First-principles data

(001)-oriented C49 HfSi2 surface, film thickness 5.5 Å | PBEsol | electron work function: 4.39 eV [experiment: HfSi2 (Cmcm): work function = 4.51 eV (298 K)]
MnPS3 (C2/m), atomically thin sheet, thickness of 2 layers | LDA (remark: not the ground state) | electron work function: 5.36 eV [experiment: MnPS3 (layered MPS3 structure, C2/m): work function = 5.45 eV (few layers, 13 layers, (001) face, ARPES secondary electron cutoff)]
4H-NbSe2 (P-6m2), sheet, 4 layers | rev-vdW-DF2 (remark: doubtful: the result may have an error that comes from the set-up or the analysis) | electron work function: 5.79 eV [experiment: NbSe2 (P63/mmc): work function = 5.9 eV]
GeSb2Se2Te2, Te-site Bi (3-fold site) in a sheet, 1-in-8 replacement | PBE (remark: doubtful) | electron work function: 4.72 eV
VO2, thin film exposing the (100) face, approximately 11 Å thick, with S on the outermost O sites | vdW-DF-C09 | electron work function: 5.70 eV
(11-20)-oriented Ge3C surface (P3m1), film thickness 3.6 Å | PBEsol | electron work function: 4.42 eV
(0001)-oriented VGe2 surface (P6222), film thickness 10.9 Å | PBEsol | electron work function: 4.34 eV
HfWFe2 (P4/mmm), (110) surface, 6.4 Å film | PBEsol | electron work function: 4.42 eV